We ran PBEsol on monoclinic SnZnHg4Se4Te2 in Cm (under 4 GPa pressure) (remark: without LO-TO splitting) and found that its maximum zone-center phonon frequency (no LO-TO splitting) is 240 cm-1.
When cubic NbIr3 in Pm-3m is calculated with r²SCAN (remark: without LO-TO splitting), the maximum zone-center phonon frequency (no LO-TO splitting) is 169 cm-1.
When tetragonal cadmium thioaluminate in I-4 (constrained to the CdAl2Se4 lattice) is calculated with r²SCAN (remark: without LO-TO splitting), the maximum zone-center phonon frequency (no LO-TO splitting) is 399 cm-1. When CdAl2S4 (I-4) is measured, the highest zone-centre phonon is 447 cm⁻¹ (at room temperature, by Raman scattering, on a single crystal).
We ran PBEsol on YRh2Sn in I4/mmm (remark: without LO-TO splitting) and found that its maximum zone-center phonon frequency (no LO-TO splitting) is 213 cm-1.